We ran MACE-MPA-0 (machine-learned potential) on CoVSi (Pnma) and found that its average volume per atom is 12.1 Å3/atom. When it is measured, the volume is 12.23 Å³/atom (293 K, diffraction).
When SnMgO2(010) (P21/m) (5.3-Å-thick slab) is calculated with r²SCAN, the electron affinity χ is 2.95 eV.
We ran PET-OMat-S (machine-learned potential) on NbTa2VSe8 (P-1) (remark: not the ground state) and found that its polycrystalline shear modulus in the Voigt-Reuss-Hill approximation is 48.27 GPa, its Young's modulus (Voigt–Reuss–Hill average) is 112.1 GPa, its maximum zone-centre phonon frequency ω_max of the modelled cell is 258.6 1/cm, its enthalpy of mixing ΔH_mix from the C2/m end members NbV3Se8 and NbTa3Se8 is -11.83 meV per atom, its νH is 0.162 and its polycrystalline P-wave velocity is 4.109 km/s.
We ran PET-OMat-S (machine-learned potential) on Ga2NP(11-20) (P3m1) (3.6-Å-thick slab) and found that its surface energy per unit area is 0.24 J m-2.
When Sb substituting for In in rock-salt InN (Fm-3m) (1 in 16) is calculated with PBEsol, the N(E) within ~0.4 eV of EF is 0.073 states/eV per atom.
We ran PBE on the (110) surface of orthorhombic tridymite (SiO2) (C2221) (13.2-Å-thick slab) and found that its ⟨dNN⟩ is 1.603 Å, its height difference between the highest and lowest nuclei in the film is 12.00 Å and its shortest interatomic distance is 1.545 Å.
We ran MACE-MPA-0 (machine-learned potential) on CoFeAs2(010) (Pmn21) (10.4-Å-thick slab) and found that its surface energy per unit area is 1.74 J m-2.
We ran PBEsol on MnCoAs (Pmm2) and found that its average volume per atom is 12.4 Å3/atom.
We ran optB88-vdW on the neutral selenium self-interstitial (Se_i) in WNbSe4 (P-6m2) (54-atom simulation cell) and found that its N(E) within ~0.4 eV of EF is 0.289 states/eV per atom.
We ran PET-OMAD-S (machine-learned potential) on the (11-20) surface of InGaAlAs3 (P3m1) (8.2 Å film) and found that its surface energy per unit area is 0.60 J m-2.
When a slab cut parallel to the (001) plane of AlPt (~7 Å thick, outermost Al replaced by Ge) is calculated with PBEsol, the calculated energy gap is 0.00 eV.
When the (111) surface of L12 Fe3Ni (Pm-3m) (4.1 Å film) is calculated with revPBE, the N(E) within ~0.2 eV of EF is 1.084 states/eV per atom, the spin polarization near the Fermi level is -73.25 % and the largest on-site spin moment is 2.736 Bohr magnetons.